First-principles data

Within DFT-r2SCAN, monoclinic SnNb2O7 (No. 15) is found to have a shear modulus of elasticity of 71 GPa and a Young's modulus of elasticity of 182 GPa. Within DFT-r2SCAN, orthorhombic Bi2Hf46O94(O2) (No. 44) is found to have a heat of formation of -3.62 eV atom⁻¹. Within r2SCAN+rVV10, hexagonal NaMo3Se3 (No. 194) is found to have a density ρ of 5.79 g/cc, a signed distance to the hull of all other phases (positive above) of 35 meV atom⁻¹, a crystal binding energy relative to isolated atoms of 4.60 eV atom⁻¹ and an electronic DOS g(E_F) of 0.06 per eV per atom. triclinic Al23SnB8N32 (No. 1) was studied in DFT-HSE06, where its calculated E_g equals 1.96 eV. Within r2SCAN+rVV10, triclinic Sn2Ta2O7(100) (No. 1) is found to have a surface energy of 0.52 J m-2. Within DFT-HSE06, monoclinic Gd8OsTa7O32 (No. 5) is found to have a calculated SOC-corrected band gap of 2.59 eV. trigonal Ni3In2Sb (No. 164) was studied in DFT-r2SCAN, where its density ρ equals 8.53 g/cc, its crystal binding energy relative to isolated atoms equals 3.74 eV atom⁻¹ and its electronic DOS g(E_F) equals 0.52 per eV per atom. MgFe2O4 (Cmcm) was studied in DFT-r2SCAN, where its calculated E_g equals 1.30 eV. Within DFT-r2SCAN, rhombohedral Ni4Be3Si (No. 166) is found to have a density ρ of 6.46 g/cc, a signed distance to the hull of all other phases (positive above) of 7 meV atom⁻¹ and an electronic DOS g(E_F) of 0.52 per eV per atom. Within r2SCANh, monoclinic LiCa3ErO5 (No. 5) (remark: 4f levels left out) is found to have a calculated smallest direct gap of 5.32 eV. Within DFT-HSE06, rhombohedral Tl3SbS3 (No. 160) is found to have a calculated E_g of 1.02 eV. Experiment gives Tl3SbS3 (R3m) a band gap of 1.78 eV (optical spectroscopy). monoclinic SbS (No. 15) was studied in DFT-PBEsol, where its shear modulus of elasticity equals 7 GPa and its Young's modulus of elasticity equals 17 GPa. Within DFT-r2SCAN, cubic Ag3VSe4 (No. 215) is found to have a heat of formation of -0.39 eV atom⁻¹. Within DFT-r2SCAN, Ni3Pd (P2/m) is found to have a largest local moment of 0.89 μB, a saturation magnetic polarisation J_s of 0.66 T, a Fermi-level spin polarization magnitude of 72 % and an energy gain of the FM state over the most stable alternative spin configuration of 15 meV per magnetic atom. In the lab, Ni0.75Pd0.25 (alloy, Fm-3m) shows a saturation moment per atom of 0.59 μB. orthorhombic InAs3O9 (No. 33) was studied in DFT-r2SCAN, where its density ρ equals 3.70 g/cc, its signed distance to the hull of all other phases (positive above) equals 31 meV atom⁻¹ and its crystal binding energy relative to isolated atoms equals 4.17 eV atom⁻¹. Within r2SCAN+U, cubic Ni6TeO8 (No. 225) is found to have a cell volume per atom of 10.3 Å^3/atom. rhombohedral YAl3C3 (No. 160) was studied in DFT-HSE06, where its calculated smallest direct gap equals 1.87 eV and its calculated SOC-corrected band gap equals 0.98 eV. H_i in chalcopyrite beryllium silicon nitride was studied in DFT-r2SCAN (remark: in a cell of 24 atoms, may include the filling of a band), where its E_b of one added H atom equals -3.45 eV. The (0001) surface of CaBe2Sb2 (P-3m1) was studied in r2SCAN+rVV10, where its ionization energy equals 4.75 eV. Within the study of adsorption in the RPA (on RPBE's orbitals and structures), tetragonal ScPt2(001) (No. 141) is found to have a RPA site energy difference for adsorbed H (atop minus most favorable other site) of -0.49 eV. cubic Pt21As8(311) (No. 225) was studied in r2SCAN+rVV10, where its surface energy equals 0.56 J m-2. chalcopyrite MgSnP2 was studied in DFT-HSE06, where its calculated smallest direct gap equals 2.15 eV and its calculated SOC-corrected band gap equals 2.14 eV. orthorhombic Cs2Ni3Se4 (No. 72) was studied in DFT-r2SCAN, where its heat of formation equals -0.70 eV atom⁻¹. Within r2SCAN+rVV10, triclinic Li3SiSe4(01-1) (No. 2) is found to have a surface energy of 0.30 J m-2.